Computed values

compound	symmetry	system	functional	calculated smallest direct gap [eV]	expt.
antifluorite Na2O	-	-	PBE0@PBE	4.184	-
MgO	-	-1.6% uniaxial strain along [001]	DFT (PBEsol)	4.714	unstrained MgO (rock-salt, Fm-3m): band gap 7.8 eV (approximate)
galena (PbS)	-	+3% biaxial strain in the (001) plane	GW (G0W0 from PBE)	0.955	unstrained PbS (rocksalt, Fm-3m): smallest direct gap 0.41 eV (300 K)
ordered Cd0.5Hg0.5S	P3m1, No. 156	-	GW (G0W0 from PBE)	0.721	-
InBN2	P-4m2, No. 115	-1% biaxial strain in the (001) plane	MS2	0.953	-
NaNCO	R3m, No. 160	-0.75% biaxial strain in the (0001) plane	DFT (PBEsol)	4.568	-
antifluorite Li2Te	-	-	GW (G0W0 from PBE)	4.646	-
argutite (GeO2)	-	-	HSE06@PBE	3.415	band gap 4.68 eV (rutile, 10 K, optical absorption)